We ran DFT-PBEsol on Zr2CdN (No. 63) (on the lattice of Zr2ZnN) and found that its bulk modulus K is 207 GPa. We ran MACE-MPA-0 (machine-learned potential) on ordered Hf0.5Zr0.5O2 (No. 88) (+0.5% biaxial strain in the (001) plane) and found that its strain energy is 0.959 meV per atom and its average in-plane normal stress (+ tensile, − compressive) is 2.649 GPa. When WS2 (P-6m2) (at 4.5 GPa) is calculated with GFN1-xTB (tight binding), the cell volume per atom is 17 Å³/atom. Experiment gives WS2 (R3m) at ambient pressure a volume of 17.74 Å³/atom (diffraction). When Nb5Sb (No. 65) is calculated with hybrid DFT (HSE06) (remark: without LO-TO splitting), the highest phonon wavenumber at q = 0 (without LO–TO splitting) is 256 cm-1. We ran DFT (LDA) on AgBiTe2 (No. 166) (started as P-3m1) (remark: doubtful: it includes the strain energy of another functional's geometry) and found that its total-energy difference E − E_R3m is -205.6 meV per atom. When FePd6Sb (No. 123) is calculated with DFT (LDA), the cell volume per atom is 15 Å³/atom. When Ti5Co6Cu (No. 71) (+3% uniaxial strain along [001]) is calculated with DFT (r2SCAN), the density of electronic states g(E) within roughly 0.4 eV on either side of the Fermi level is 0.912 states/eV per atom, the strain energy is 3.797 meV per atom and the longitudinal stress in uniaxial tension (+) or compression (−) is 2.794 GPa. We ran r²SCAN+D3(BJ) on C3H5N3O8 (No. 36) (-1.5% biaxial strain in the (001) plane, other dimensions held) and found that its strain energy is 0.634 meV per atom and its average in-plane normal stress (+ tensile, − compressive) is -0.717 GPa. When Li8Hg (No. 139) is calculated with r²SCAN-L, the enthalpy of formation is -0.1 eV/atom. When Y2CoRu2 (No. 71) is calculated with PBEsol+DMFT, the maximum PM-phase persistent d-shell moment is 1.010 μB, the max. d-shell μ_inst is 1.653 μB and the mass enhancement m*/m is 2.759. When RhCo5 (No. 189) is calculated with WC, the density of electronic states g(E) within roughly 0.2 eV on either side of the Fermi level is 0.992 states/eV per atom, the near-E_F spin polarization is -40.82 % and the maximum site-projected spin moment is 1.770 μB. When U2Co3Al (P63/mmc) is calculated with DFT (r2SCAN), the calculated band gap E_g is 0.0 eV.